Simulation summary

Formula; Symmetry; Method; Result; measured
CoPd3; P63/mmc; r2SCAN; "local magnetic moment on Co 2.35 μB; local magnetic moment on Pd 0.32 μB"; "CoPd3 (alloy, Fm-3m): ordered moment 0.45 μB (for Pd, neutron diffuse scattering); CoPd3 (phase not stated): ordered moment 1.92 μB (for Co, neutron diffraction)"
K2Pu(BO3)2; R-3m; r2SCAN; "first-neighbor distance r(B–O) 1.38 Å; first-neighbor distance r(Pu–O) 2.23 Å; first-neighbor distance r(K–O) 2.87 Å"; -
RbHoS2O8; P-3; r2SCAN; average volume per atom 16.4 Å³/atom; -
MnCoLaSrO6; Cm; r2SCAN+U; "unsigned quadrupole coupling constant (QCC) of La 19.4 MHz; highest zero-field quadrupole resonance frequency of the La nuclei 4.16 MHz; Vzz at the Co nucleus 14.6 ×10²¹ V/m²; quadrupole asymmetry parameter for cobalt 0.03; unsigned quadrupole coupling constant (QCC) of Co 149 MHz; highest zero-field quadrupole resonance frequency of the Co nuclei 31.8 MHz"; -